DFT (LDA) predicts that intermetallic Ti$_{2}$PdAu [Fm$\bar{3}$m, #225] has a computed bandgap energy of 0.00 eV.

DFT-r2SCAN predicts that zinc-blende BP (-1% biaxial strain parallel to (110)) (remark: without LO-TO splitting) has a highest Γ-point phonon frequency of 841 1/cm. Experiment gives unstrained BP (zinc blende, F-43m) a highest zone-centre phonon of 794 cm⁻¹ (300 K, Raman scattering).

HISS gives intermetallic Ti$_{4}$MoAl [P4/mmm, #123] an average volume per atom of 16.2 Å³/atom.

DFT-HSE06 gives Al$_{2}$B$_{3}$N$_{4}$Sb [Imm2, #44] a computed bandgap energy of 0.00 eV.